How well do first-principles methods describe (O2)Mn2F9 (C2/c)?

Volume. Experiment gives 12.57 Å³/atom (diffraction). Calculations give 12.08 Å³/atom with r2SCAN+U+rVV10.